DFT results

The (100) surface of CaTe2O5 (space group P21/c) was studied in DFT-r2SCAN, where its CBM depth below vacuum (semi-local functional) equals 3.15 eV and its depth of the valence band maximum below the vacuum level in semilocal DFT equals 7.04 eV.
Within r2SCAN+rVV10, wurtz-stannite Ag2CdSiS4(010) is found to have a CBM depth below vacuum (semi-local functional) of 4.14 eV and a depth of the valence band maximum below the vacuum level in semilocal DFT of 5.65 eV.
wurtzite gallium nitride(10-10) was studied in r2SCAN+rVV10, where its CBM depth below vacuum (semi-local functional) equals 3.66 eV and its depth of the valence band maximum below the vacuum level in semilocal DFT equals 6.02 eV. In the lab, it shows an electron affinity of 4.06 eV ((10-10) face, scanning tunnelling spectroscopy in vacuum). In the lab, GaN (P63mc) shows an ionisation energy of 7.5 eV (p-type; sum of electron affinity and band gap).
Within r2SCAN+rVV10, tetragonal CuHg2GaS4(102) (space group I-4, #82) is found to have a CBM depth below vacuum (semi-local functional) of 5.27 eV and a depth of the valence band maximum below the vacuum level in semilocal DFT of 5.46 eV.
monoclinic Ag3SbTe2S2(100) (space group C2, #5) was studied in r2SCAN+rVV10, where its CBM depth below vacuum (semi-local functional) equals 4.73 eV and its depth of the valence band maximum below the vacuum level in semilocal DFT equals 5.27 eV.
Within DFT-r2SCAN, the (110) surface of thortveitite-type Cd2As2O7 (space group C2/m) (remark: edges about 0.5 eV deeper on a face of like energy) is found to have a CBM depth below vacuum (semi-local functional) of 4.73 eV and a depth of the valence band maximum below the vacuum level in semilocal DFT of 7.27 eV.
The (0001) surface of ilmenite CdTiO3 (space group R-3) was studied in r2SCAN+rVV10 (remark: about 1.0 eV more on a face of like energy), where its CBM depth below vacuum (semi-local functional) equals 2.52 eV and its depth of the valence band maximum below the vacuum level in semilocal DFT equals 6.00 eV.
Within r2SCAN+U+rVV10, double perovskite Ba2NiMoO6(111) (remark: about 1.4 eV more on a face of like energy) is found to have a CBM depth below vacuum (semi-local functional) of 2.17 eV and a depth of the valence band maximum below the vacuum level in semilocal DFT of 4.91 eV.